Mn2FeGa (I4/mmm): theory against experiment

### Net moment
| source | value | notes |
|---|---|---|
| expt. | 0.1775 μB | saturation moment per atom, tetragonal Heusler (D0_22-type), 5 K, magnetometry |
| DFT-r2SCAN | 0 μB/atom | calculated |